First-principles data

At the r2SCAN+U level, 2H-CuGaO2 shows a highest zone-centre vibrational wavenumber excluding the longitudinal-optical (LO) shift of 765 cm^-1, an IR intensity ratio I_max/ΣI of 65 %, an IR intensity of the strongest mode of 1365 km/mol per formula unit, a total integrated infrared absorption intensity per unit volume of 47.77 km/mol per Å³ and a wavenumber of the most intense infrared absorption band of 385 cm^-1. When CuGaO2 (rhombohedral delafossite, R-3m) is measured, the highest zone-centre phonon is 729 cm⁻¹ (Raman spectroscopy).
According to r2SCAN meta-GGA, the Ca2ScTaO6 (001) surface (P-1) has an E_surf of 1.4 J/m2.